| crystal | space group | case | experimental value | theory | remark | result |
|---|---|---|---|---|---|---|
| ordered SnS0.5Se0.5 | P4/mmm | uniaxial strain ∥ [100]: -1.6% | - | r2SCAN | - | calculated energy band gap 0.00 eV |
| MnRb4O4 | P-1 | - | - | PBE+U | - | average volume per atom 21.9 Å³/atom |
| δ′-NbN | P63/mmc | started as P63/mmc (form 2) | - | r2SCAN | doubtful: it includes the strain energy of another functional's geometry | energy relative to the P63/mmc (form 1) phase -221.6 meV per atom |
| NiIr5 | P-6m2 | - | - | PBEsol | - | average volume per atom 13.6 Å³/atom |
| epsilon-Ni3N | - | - | - | PBE | - | average volume per atom 9.9 Å³/atom |
| alpha-Si3N4 | - | biaxial ε_∥ = -2.4%, (0001) plane | unstrained Si3N4 (P31c): volume 10.49 Å³/atom (diffraction) | SevenNet-0 (machine-learned potential) | - | average volume per atom 10.3 Å³/atom |
| CsCl-type AlNi | - | - | bulk modulus 166 GPa | r2SCAN | - | incompressibility 185 GPa |
| CsHSO4 | P2_1/c | - | - | PBE+D3(BJ) | - | calculated energy band gap 5.72 eV |
| ordered CdS0.375Se0.625 | P2/m | - | - | LDA | - | formation energy per atom -0.55 eV atom⁻¹ |
| LiMgN | Pnma | -3% biaxial strain in the (100) plane | unstrained LiMgN (alloy, Fm-3m): band gap 3.3 eV | PBE0@PBE | - | calculated direct band gap 4.032 eV |
| C15 V2Ta | - | biaxial ε_∥ = -4.5%, (001) plane | - | revTPSS | - | N(E) within ~0.2 eV of E_F 1.023 states/eV per atom |
| MnCa3O4 | C2/m | - | - | LDA+U | - | calculated energy band gap 2.39 eV |
| CoRh | R-3m | under 4.5 GPa | - | LDA | doubtful | average volume per atom 11.6 Å³/atom |
| VTiC2 | R-3m | - | - | vdW-DF | - | calculated energy band gap 0.00 eV |
| In2GaSb3 | Cmcm | - | - | vdW-DF-C09 | - | N(E) within ~0.4 eV of E_F 0.540 states/eV per atom |
| InAlO3 | R3c | biaxial ε_∥ = -1.6%, (0001) plane | - | PBEsol | - | hole effective mass m_h* harmonically averaged over directions 2.113 m₀; strain energy per atom 8.123 meV per atom; mean in-plane stress σ_∥ (positive = tensile) -7.795 GPa |
| InGaNSb | P3m1 | - | - | SevenNet-0 (machine-learned potential) | doubtful: it relaxed to a cell whose proportions differ from the given one's by over 8% | formation energy per atom 0.13 eV atom⁻¹ |
| Ga5PAs4 | R3m | +1% biaxial strain in the (0001) plane | - | LDA | - | electron effective mass m* 0.03 m₀ |
| MnNa2F6 | Fm-3m | - | - | PBE0 | - | magnetization M 0.33 μB/atom |
| LaH2F | P6/mmm | uniaxial strain ∥ [11-20]: -2% | - | PBEsol | without LO-TO splitting | highest phonon wavenumber at q = 0 (without LO–TO splitting) 1165 cm-1 |
| ordered BiTe0.5Se0.5 | P3m1 | uniaxial strain ∥ [11-20]: +1.5% | - | PET-OMAD-S+D3(BJ) (machine-learned potential) | - | average volume per atom 29.5 Å³/atom |
| AuNa2 | I4/mcm | - | - | PBE | - | frequency of the lowest Γ-point optical mode (negative values denote imaginary frequencies) 64.58 cm-1 |
| Co2Bi2K2O7 | C2/m | - | - | r2SCAN | - | magnetization M 0.00 μB/atom |
| Ti3SiO4 | Imm2 | - | - | PBEsol | - | N(E) within ~0.2 eV of E_F 0.367 states/eV per atom |
| Ag2In | Pmm2 | +2.4% biaxial strain in the (100) plane, other dimensions held | - | PBE | doubtful | strain energy per atom 9.523 meV per atom |
| 1T-TiTe2 | P-3m1 | +1% biaxial strain in the (0001) plane | unstrained TiTe2 (CdI2 type, P-3m1): a = 3.764 Å (X-ray diffraction); unstrained TiTe2 (P-3m1): density 6.24 g/cm³ | PBE+D3(BJ) | - | a-axis length 3.736 Å; lattice parameter c 6.338 Å; crystal density 6.570 g cm⁻³; average nearest-neighbor distance 2.755 Å; minimum first-shell coordination distance d_min of Te 2.755 Å; maximum distance from Te to its first-shell neighbors 2.755 Å |
| spinel Rh2CoO4 | - | biaxial ε_∥ = -1%, (001) plane | - | PBEsol | - | calculated direct band gap 0.223 eV |
| 3C-SiC | F-43m | - | volume 10.35 Å³/atom (diffraction) | WC | - | average volume per atom 10.5 Å³/atom |
| ZrGeO4 | Cmmm | - | - | PBEsol | - | hole effective mass m_h* harmonically averaged over directions 1.697 m₀ |
| Cr2NbHf2C5 | R3m | magnetic ordering: ferromagnetic | - | PBEsol | - | magnetization M 0.25 μB/atom |
| NbMoN2 | P-6m2 | - | - | MACE-MPA-0 (machine-learned potential) | - | average volume per atom 10.4 Å³/atom |
| CoAg3O3 | P4_2/mnm | - | - | PBE+U | - | a-axis length 10.39 Å; lattice parameter c 3.806 Å |